Simulation summary

As measured, ZnIn2Se4 (I-4) has a band gap of 1.82 eV (defect chalcopyrite, 298 K). DFT (LDA) gives ZnIn2Se4 in I-4 a calculated band gap of 0.83 eV.
DFT-PBEsol predicts that a sheet of Ti4S4TeSe3 (remark: doubtful: the gap is so narrow that the bands may be crossed or inverted) has a calculated band gap of 0.08 eV.
Experiment gives In (I4/mmm) a band gap of 0 eV (a metal, no gap). DFT (LDA) predicts that face-centered tetragonal In has a calculated band gap of 0.00 eV.
DFT-PBEsol predicts that a (11-20) surface slab of ordered In$_{0.5}$Ga$_{0.5}$N (thickness: approx. 8 Å, indexing: ordered cell, substitution: Al for outermost In) has a calculated band gap of 1.02 eV.
HSE06@PBE predicts that the (0 1 0) surface plane of CdAs in #61 (11.7 Å thin film) has a calculated band gap of 0.90 eV.
HSE06@PBE gives the (10-10) surface plane of Mg$_{3}$SSe$_{2}$ in #164 (6.6 Å thin film) a calculated band gap of 1.73 eV.
As measured, bulk CuInTe2 (chalcopyrite, I-42d) has a band gap of 0.95 eV (298 K). DFT-r2SCAN predicts that the (1 1 0) surface plane of chalcopyrite CuInTe$_{2}$ (8.9 Å thin film) has a calculated band gap of 1.03 eV.
Experimentally, In0.5Al0.5N (alloy, wurtzite, P63mc) has an optical gap of 2.56 eV (film, sputtered on sapphire, degenerate n-type 10^20-10^21 cm-3, Burstein-Moss shifted). DFT-PBEsol predicts that ordered In$_{0.5}$Al$_{0.5}$N in #166 has a calculated band gap of 1.68 eV.
HSEsol predicts that hexagonal RbPb2AsBr2(11-20) surface in P-6m2, No. 187 (d_slab = 8.6 Å) has a calculated band gap of 1.22 eV.
Experimentally, WSSe (R3m) has an optical gap of 1.84 eV (film, 1 layer, photoluminescence band centre). DFT (LDA) predicts that a 2D sheet of WSSe in #160 (2-layer-thick film) has a calculated band gap of 1.04 eV.
DFT-PBEsol predicts that AlB$_{2}$N$_{3}$ in #156 has a calculated band gap of 2.84 eV.
DFT-PBE predicts that GeSi$_{2}$N$_{4}$ in #11 has a calculated band gap of 3.74 eV.
WC predicts that SnPbSSe in #156 has a calculated band gap of 0.00 eV.
DFT-r2SCAN gives the (1 0 0) surface plane of ordered Ta$_{0.8}$Nb$_{0.2}$C in #12 (9.1 Å thin film) a calculated band gap of 0.00 eV.
As measured, bulk PbSe0.5Te0.5 (alloy, Fm-3m) has a band gap of 0.3 eV (300 K, optical gap). revTPSS predicts that the (11-20) surface plane of ordered PbSe$_{0.5}$Te$_{0.5}$ in #166 (6.7 Å thin film) has a calculated band gap of 0.00 eV.
DFT-PBEsol gives Heusler MnRh2Ge in Fm-3m a calculated band gap of 0.00 eV.